Computed values

Formula; Space group; Case; measured; Method; Remark; Result
CuCdGaS3; Cm; +1.5% biaxial strain in the (001) plane; -; r2SCAN meta-GGA; -; minimum optical phonon frequency ω_min at the Γ point (imaginary modes negative) 59.42 cm⁻¹
NbTaAl2; Cmmm; -; -; r2SCAN+rVV10; -; density of states N(E) averaged over approximately E_F ± 0.2 eV 0.433 states/eV per atom
HgCd4S5; R3m, no. 160; -; -; r2SCAN meta-GGA; doubtful: two programs disagree under PBEsol; c-axis phonon thermal conductivity κ_ph at T = 300 K 1.501 W/mK
B-V2O5; C2/c, no. 15; sheared by +4.5% between the [001] and [010] axes; unstrained V2O5 (Pmmn): optical gap 2.31 eV (powder, diffuse reflectance); GW (G0W0 from HSE06); -; calculated E_g 2.84 eV
CdLiP; P6_3mc, no. 186; -; -; DFT (PBEsol); -; average volume per atom 18.1 Å^3/atom
Co2CdP2; I4/mmm, no. 139; -0.75% biaxial strain parallel to (100); -; MACE-MPA-0 (machine-learned potential); -; "E(ε) − E(0) 0.917 meV atom⁻¹; mean biaxial stress (tension positive) -1.505 GPa"
Sc6Mg2O; Fm-3m, no. 225; -; -; r2SCAN meta-GGA; -; enthalpy of formation -0.72 eV atom⁻¹
MgGaAl; I4mm; -; -; PET-MAD-S 1.6 (machine-learned potential); -; "isotropic shear modulus μ (Hill approximation) 16.00 GPa; isotropic Young's modulus in the Voigt–Reuss–Hill (VRH) scheme 43.75 GPa; second-order elastic constant C11 89.27 GPa; second-order elastic constant C12 39.41 GPa; second-order elastic constant C13 35.83 GPa; second-order elastic constant C33 94.29 GPa"
Sr4PbS5; I4/mmm; -; -; SOGGA11; -; enthalpy of formation -1.62 eV atom⁻¹
Zn2Sn2AsBiSb2; C2; -; -; SevenNet-l3i5 (machine-learned potential); -; "isotropic shear modulus μ (Hill approximation) 11.61 GPa; isotropic Young's modulus in the Voigt–Reuss–Hill (VRH) scheme 31.80 GPa; highest phonon frequency at q = 0 for the cell used in the calculation 197.1 cm⁻¹; energy relative to the composition-weighted average of Zn2Sn2AsSb3 and Zn2Sn2AsBi3 in their C2 forms 3.944 meV atom⁻¹; Poisson's ratio ν_H in the Hill approximation 0.370; isotropic aggregate V_P 3.098 km/s"
ZnZr3Hf2; P4/mmm, no. 123; -; -; PET-OMat-S (machine-learned potential); -; bulk elastic modulus 90 GPa
fcc Pt; -; uniaxially strained by +1% along [001]; "unstrained Pt (Fm-3m): plasma energy 5.15 eV (Drude fit by eye to infrared optical constants), plasma energy 5.1 eV; unstrained Pt (fcc, Fm-3m): plasma energy 5.15 eV (optical)"; WC; -; "density of states N(E) averaged over approximately E_F ± 0.2 eV 1.813 states/eV per atom; Fermi velocity averaged over the Fermi surface 4.249 10⁵ m/s; Drude ħω_p (rms average over x, y and z) 8.769 eV; ω_p (basal plane) 8.766 eV; ħω_p,c 8.774 eV; direction-averaged ρλ 3.470 10⁻¹⁶ Ω m²"
ZnC2N2S2; C2/m; -; -; r2SCAN+rVV10; -; bulk elastic modulus 25 GPa
Al4GaP5; I-4m2, no. 119; -; -; r2SCAN meta-GGA; -; "orientationally averaged effective hole mass (harmonic average) 0.340 m_0; isotropic shear modulus μ (Hill approximation) 53.18 GPa; isotropic Young's modulus in the Voigt–Reuss–Hill (VRH) scheme 133.4 GPa; second-order elastic constant C11 171.7 GPa; second-order elastic constant C12 34.22 GPa"
fcc Cu; -; uniaxially strained by -2% along [001]; unstrained Cu (Fm-3m): band gap 0 eV (a metal, no gap); AM05; -; calculated E_g 0.00 eV
In2PAs; I-42d, no. 122; -; -; r2SCAN meta-GGA; without LO-TO splitting; top zone-centre optical mode 319 cm⁻¹